Computed values

LDA run on CoFe (space group Cmmm), (100) surface, 9.9 Å film finished: work function = 3.98 eV
PBEsol run on MnNbP2 (space group P-3m1), (10-10) surface, 11.3 Å film finished: density of states within about 0.2 eV of the Fermi level = 0.670 states/eV per atom, spin polarisation near the Fermi level = -24.78 %, largest spin moment on one atom = 2.406 μB
r2SCAN run on tetratantalum hafnium pentacarbide (space group R3̄m, #166) finished: formation energy = -0.84 eV per atom
LAK run on WMoO₆ (space group Amm2, #38), two-dimensional structure, 2L (remark: doubtful) finished: electron affinity = 8.95 eV
MACE-MPA-0 (machine-learned potential) run on high-temperature tetragonal niobium oxyphosphate finished: bulk modulus = 93 GPa
SCAN run on Cs₃RbAs₄O₈ (space group Pm, #6) (remark: doubtful: it includes the strain energy of another functional's geometry) finished: formation energy = -1.69 eV per atom
PBE run on CuAl6 (space group C2/m), (100) surface, 13.3 Å film (remark: doubtful) finished: density of states within about 0.2 eV of the Fermi level = 0.415 states/eV per atom
r2SCAN run on CoNi2S4 (space group I41/amd), neutral C interstitial, 28-atom cell, from the pure elements (remark: doubtful: it includes the strain energy of another functional's geometry) finished: formation energy = 3.56 eV
PBE run on Li₂LuIn (space group Fm3̄m, #225) finished: volume = 19.4 Å³ per atom
MACE-MPA-0 (machine-learned potential) run on HfSnSi2O8 (space group Immm) finished: formation energy = -2.63 eV per atom
LAK run on rock-salt tin selenide(001) surface (space group Fm3̄m, #225), 6.0 Å thick film (remark: doubtful: it includes the strain energy of another functional's geometry) finished: surface energy = 0.01 J/m²
PBEsol run on CrMo₃C₂N₂ (space group P3̄m1, #164) (remark: doubtful) finished: volume = 9.5 Å³ per atom
PBEsol run on Ti₂TaNbO₈ (space group C222, #21) finished: net magnetic moment = 0.12 μB per atom
LDA run on W₂MoS₆O₃ (space group Cmmm, #65) (remark: doubtful: it includes the strain energy of another functional's geometry) finished: formation energy = -0.90 eV per atom
LDA run on MgAl₄(010) surface (space group P1̄, #2), 14.1 Å thick film finished: work function = 3.93 eV
PBE run on Hf2Ni2PbSi (space group P-4m2) finished: volume = 18.0 Å³ per atom
SevenNet-0+D3(BJ) (machine-learned potential) run on BiSbTe₃ (space group Cm, #8) finished: shear modulus (Hill average) = 12.73 GPa, Young's modulus (Hill average) = 34.71 GPa
r2SCAN+D3(BJ) run on 1T-titanium ditelluride (space group P3̄m1, #164), two-dimensional structure, 2L finished: work function = 4.96 eV [experiment: TiTe2 (1T-CdI2 type, P-3m1): work function 5.5 eV ((001) face, very-low-energy electron diffraction)]
HSE06 run on wurtzite lithium bromide(101̄0) surface, 14.3 Å thick film finished: electron affinity = 1.82 eV
HSE06 run on GaAl₅P₆ (space group Cm, #8), Sn substitutional on P (site 2 of 6), 1/18 substitution finished: calculated widest gap near the Fermi level = 1.319 eV, calculated gap between filled and empty levels = 0.173 eV
PET-OMAD-S (machine-learned potential) run on Sc₄Ir₇Si₆ (space group Im3̄m, #229), Mg substitutional on Sc, 1/8 substitution finished: substitution energy = 1.80 eV
PBEsol run on Ga₃Al₂P₅ (space group Cm, #8), neutral Ga monovacancy (site 1 of 3), 30-site supercell, all Δμ = 0 relative to the elemental phases (remark: doubtful: it includes the strain energy of another functional's geometry) finished: formation energy = 4.42 eV
PBE+D3(BJ) run on Sb4SeSTe4 (space group Pm), sheet, 1 layer finished: mean distance to the nearest neighbour = 2.833 Å, height between the outermost atoms = 7.628 Å, lattice constant a = 4.142 Å, lattice constant b = 7.154 Å
PBEsol run on Zr₂Ga (space group I4/mcm, #140) finished: density of states within about 0.2 eV of the Fermi level = 0.941 states/eV per atom
PBE+D3(BJ) run on ZrSnS4 (space group P3m1), N substituting for S (site 3 of 8), 1 in 24 (remark: doubtful) finished: net spin moment of the cell = 0.999 μB, largest spin moment on one atom = 0.509 μB
LDA run on Ge₂SbScSe₅ (space group P3m1, #156), two-dimensional structure, 1L nanosheet (remark: doubtful) finished: ionization potential = 5.17 eV
PBE run on LiSrSbS₃ (space group P2₁/c, #14), Ni substitutional on Li, 1/4 substitution finished: net spin moment of the cell = 1 μB, largest spin moment on one atom = 0.776 μB
PBEsol run on β-ditantalum nitride(101̄0) surface, 13.7 Å thick film finished: surface energy = 3.18 J/m²
HSE06@PBE run on Ge₂SSe (space group P2₁/m, #11), two-dimensional structure, 2L finished: calculated smallest direct gap = 1.597 eV [experiment: bulk Ge2SSe (alloy, Pnma): smallest direct gap 1.38 eV (polarised absorption and photoreflectance)]
PBE run on SnGe2SiO8 (space group Pmmm) finished: density = 5.759 g/cm³, mean distance to the nearest neighbour = 1.889 Å, lattice constant a = 2.941 Å, lattice constant b = 6.413 Å, lattice constant c = 6.421 Å, mean distance from Ge to its 6 nearest neighbours = 1.930 Å
PBEsol run on NbMnP(010) surface (space group Pnma, #62), 5.4 Å thick film finished: mean distance to the nearest neighbour = 2.376 Å, distance between the film's outermost nuclei = 3.758 Å, shortest distance between two atoms = 2.303 Å
PBE run on GeSn₃PO₇ (space group Pmm2, #25), distant dopant pair finished: lattice constant a = 6.331 Å, lattice constant b = 6.854 Å, lattice constant c = 7.709 Å, shortest distance between the two P atoms = 4.770 Å